DFT results

TaNbO5 in Pm; DFT (PBE); calculated band gap: 1.70 eV
wurtzite gallium phosphide, under biaxial strain of -0.75% in the (0001) plane; DFT-LDA; calculated minimum direct band gap: 1.409 eV [observed: GaP (P63mc): band gap 2.19 eV (nanostructure, film, 10 K, photoluminescence excitation)]
tetragonal MoSiC₂ in P4̄m2, no. 115; DFT (PBEsol); average volume per atom: 11.8 Å^3/atom
tetragonal Ba₂ScTaO₆ in P4/mmm, no. 123, using the Ba₂AlTaO₆ cell parameters; DFT (PBEsol) (remark: doubtful); mean electronic dielectric constant ε_∞: 5.248; directionally averaged long-wavelength refractive index: 2.291
monoclinic Cd₂Si₂S₃Te₃ in C2/m, no. 12; PET-OMAD-S (machine-learned potential) (remark: doubtful: it includes the strain energy of another functional's geometry); formation energy from the elements: -0.21 eV atom⁻¹
rhombohedral ordered Sb₂S₁.₅Te₁.₅ in R3m, no. 160; PBE+D3(BJ); formation energy from the elements: -0.24 eV atom⁻¹
GaAlN2 in P3m1, -2.25% uniaxial strain along [0001], other dimensions held; HSE06@PBE; calculated band gap: 4.18 eV
hexagonal B₂NP in P6̄m2, no. 187; rVV10; arithmetic mean of the Voigt and Reuss shear moduli: 37.93 GPa; polycrystalline Young's modulus (Hill): 99.33 GPa; c11: 406.8 GPa; c12: 226.5 GPa; c13: 0.00 GPa; c33: 32.35 GPa
tetragonal BaPd₂Bi₂ in P4/mmm, no. 123; rev-vdW-DF2; formation energy from the elements: -0.37 eV atom⁻¹
beta-tridymite silica in P6₃/mmc, no. 194, under biaxial strain of -1% in the (112̄0) plane; BKS (force field); E_strained − E_unstrained: 2.541 meV atom⁻¹; average in-plane normal stress (+ tensile, − compressive): -2.390 GPa
Cr3Si-type Nb₃Sb, under biaxial strain of -1.2% in the (001) plane; DFT-LDA (remark: without LO-TO splitting); highest Γ-point phonon frequency: 260 cm^-1 [observed: unstrained Nb3Sb (Pm-3n): highest zone-centre phonon 257 cm⁻¹ (single crystal, 283 K, Raman scattering)]
zinc blende aluminum phosphide in F4̄3m, no. 216; GFN1-xTB (tight binding); arithmetic mean of the Voigt and Reuss shear moduli: 37.81 GPa; polycrystalline Young's modulus (Hill): 95.88 GPa; c11: 102.2 GPa; c12: 52.27 GPa; c44: 49.95 GPa; isotropic Poisson ratio (VRH): 0.268
orthorhombic SrCaZrVO₆ in Pmmm, no. 47; DFT-LDA; calculated band gap: 0.00 eV
MgV3Sn in R-3m; DFT (PBE); formation energy from the elements: 0.14 eV atom⁻¹
trigonal Sc₃Al₂BN₆ in P3m1, no. 156; PET-OMAD-S (machine-learned potential); formation energy from the elements: -1.29 eV atom⁻¹
LiCdH2 in P4/mmm, at 10 GPa; DFT (r2SCAN); a-axis length: 3.766 Å; length of lattice vector c: 2.839 Å; ρ: 5.004 g/cc; average nearest-neighbor distance ⟨d_NN⟩: 2.002 Å
trigonal In₂Ga₂PSb₃ in P3m1, no. 156; DFT (PBEsol); average volume per atom: 29.2 Å^3/atom
IrMn in Pm-3m; MACE-MPA-0 (machine-learned potential); average volume per atom: 14.1 Å^3/atom [observed: IrMn (P4/mmm): volume 13.53 Å³/atom (diffraction)]
trigonal Mn₂CuSSe₂ in P3m1, no. 156; DFT (PBEsol); magnetic moment per atom: 1.39 Bohr magnetons per atom
cubic perovskite SrNbO₃; DFT (PBE); ρ: 5.663 g/cc; average nearest-neighbor distance ⟨d_NN⟩: 2.199 Å; a-axis length: 4.062 Å; ⟨d⟩ from the Nb site to its 6 NNs: 2.031 Å [observed: a = 4.023 Å (cubic perovskite)]
trigonal Al₃P₂As in P3m1, no. 156, +0.75% strain applied along the [11̄00] axis; GFN1-xTB (tight binding); average volume per atom: 21.5 Å^3/atom
rhombohedral ZrSn₃S₈ in R3̄m, no. 166; HSEsol; calculated band gap: 1.41 eV
MnP-type chromium phosphide; PET-OMat-S (machine-learned potential); bulk modulus B_0: 162 GPa
cubic VZn₃ in Pm3̄m, no. 221; PBE+D2; electronic density of states near the Fermi level (within about 0.2 eV): 0.472 states/eV per atom; average electron speed at the Fermi level: 3.737 10⁵ m/s